Simulation summary

With DFT-r2SCAN, we obtain for L10 CoPt [P4/mmm] (ferromagnetic) a near-Fermi-level density of states (DOS, window half-width ≈ 0.4 eV) of 0.824 states/eV per atom, a spin polarization near E_F of -67.65 % and a largest atomic spin magnetic moment of 2.204 μ_B. In the lab, CoPt (P4/mmm) shows an ordered moment of 1.7 μB (for Co, on a powder). Calculations on Zr4C3N [Pm-3m] with DFT-r2SCAN yield a volume of 12.8 Å³ per atom.